Calculations on TaWS3Se in P3m1 with TPSS yield a DOS within ~0.2 eV of E$_F$ of 0.423 states/eV per atom.
Calculations on Ta$_2$PdS$_6$ in C2/m (+3% uniaxial deformation along [010]) with PBE+D3(BJ) yield a DOS within ~0.2 eV of E$_F$ of 0.094 states/eV per atom, an E$_{strain}$ of 8.742 meV atom⁻¹ and an applied uniaxial stress (σ > 0 for tension) of 5.143 GPa.
Calculations on Ag3Zn in Pm-3m (on the lattice of Pt3Zn) with rev-vdW-DF2 yield a DOS within ~0.2 eV of E$_F$ of 0.254 states/eV per atom and a mean Fermi velocity ⟨v$_F$⟩ of 12.63 10⁵ m/s.
With LAK, we obtain for CaMnPb in P4/nmm (in the CaMnSn lattice) a DOS within ~0.2 eV of E$_F$ of 0.579 states/eV per atom, a spin polarisation near the Fermi level of -45.66 % and a maximum local spin moment of 4.065 μ_B.
With PBE, we obtain for Li$_2$CuTlAs$_2$ in R3m (external pressure of 10 GPa) a DOS within ~0.2 eV of E$_F$ of 0.095 states/eV per atom.
With LDA, we obtain for TaTiSi$_2$ in Cmmm a DOS within ~0.2 eV of E$_F$ of 0.537 states/eV per atom.
Calculations on NbAlN$_2$ in P-3m1 (under biaxial strain of +1.2% in the (0001) plane) with r2SCAN yield a DOS within ~0.2 eV of E$_F$ of 0.258 states/eV per atom, an E$_{strain}$ of 5.614 meV atom⁻¹ and a ⟨σ$_∥$⟩ (tension positive) of 7.521 GPa.
With PBEsol, we obtain for SbGaB$_2$N$_4$ in Amm2 (in the AlGaB$_2$N$_4$ lattice) a DOS within ~0.2 eV of E$_F$ of 0.155 states/eV per atom.
With TPSS, we obtain for GaBNP in Cm a DOS within ~0.2 eV of E$_F$ of 0.136 states/eV per atom.
Calculations on Ga$_2$B$_3$N$_4$As in R3m ((0001) in-plane biaxial strain of +2.4%, no out-of-plane cell relaxation) with r2SCAN yield a DOS within ~0.2 eV of E$_F$ of 0.117 states/eV per atom.
Calculations on gold with PBE (remark: doubtful) yield a DOS within ~0.2 eV of E$_F$ of 0.291 states/eV per atom.
Calculations on ordered HgS$_{0.5}$Te$_{0.5}$ in P4/nmm (external pressure of 3 GPa) with PW91 yield a DOS within ~0.2 eV of E$_F$ of 0.463 states/eV per atom.
Calculations on D03 Fe$_3$Ga with PBEsol yield a DOS within ~0.2 eV of E$_F$ of 0.936 states/eV per atom, a mean Fermi velocity ⟨v$_F$⟩ of 2.530 10⁵ m/s, a spin polarisation near the Fermi level of -43.46 % and a maximum local spin moment of 2.434 μ_B. In experiments on it, the ordered moment is 2.5 μB (for Fe).
Calculations on NbO2 in P42/mnm (on the lattice of RuO2) with PBEsol yield a DOS within ~0.2 eV of E$_F$ of 0.683 states/eV per atom.
Calculations on K$_2$OsCl$_5$Br in I4mm with PBE yield a DOS within ~0.2 eV of E$_F$ of 0.617 states/eV per atom, a spin polarisation near the Fermi level of -99.96 % and a maximum local spin moment of 1.347 μ_B.
Calculations on metallic silver (external pressure of 4.5 GPa) with SCC-DFTB (tight binding) yield a DOS within ~0.2 eV of E$_F$ of 0.326 states/eV per atom and a mean Fermi velocity ⟨v$_F$⟩ of 11.90 10⁵ m/s.
Calculations on MgAg$_4$Cd$_2$Sn in R-3m with r2SCAN+rVV10 yield a DOS within ~0.2 eV of E$_F$ of 0.252 states/eV per atom.
With PBE, we obtain for Ni$_2$AuSn in Cmcm ([100] axis strained by +2.4%, remaining dimensions unchanged) a DOS within ~0.2 eV of E$_F$ of 0.564 states/eV per atom.
With r2SCAN+D3(BJ), we obtain for BaCu$_3$O$_4$ in Cmmm a DOS within ~0.2 eV of E$_F$ of 0.376 states/eV per atom.
Calculations on L10 FePt in P4/mmm (+0.5% biaxial strain in the (001) plane) with r2SCAN yield a DOS within ~0.2 eV of E$_F$ of 0.634 states/eV per atom, a mean Fermi velocity ⟨v$_F$⟩ of 5.182 10⁵ m/s, a spin polarisation near the Fermi level of -58.32 %, a maximum local spin moment of 3.263 μ_B, an E$_{strain}$ of 0.433 meV atom⁻¹ and a ⟨σ$_∥$⟩ (tension positive) of 1.309 GPa. As measured, FePt (P4/mmm) has an ordered moment of 2.8 μB (for Fe, by neutron diffraction, on a bulk sample).
Calculations on BaNi$_2$PAs in I4mm ((001) in-plane biaxial strain of +1%, no out-of-plane cell relaxation) with PBEsol (remark: doubtful: the k-mesh, or the interpolation on it, may be too coarse) yield a DOS within ~0.2 eV of E$_F$ of 0.745 states/eV per atom.
With PBE, we obtain for Ta6CN2 in P312 a DOS within ~0.2 eV of E$_F$ of 0.286 states/eV per atom.
With PW91, we obtain for CuIn$_4$ in I4/mmm a DOS within ~0.2 eV of E$_F$ of 0.403 states/eV per atom.
With PBEsol, we obtain for Ca$_2$TiNbO$_6$ in P4/mmm a DOS within ~0.2 eV of E$_F$ of 0.192 states/eV per atom.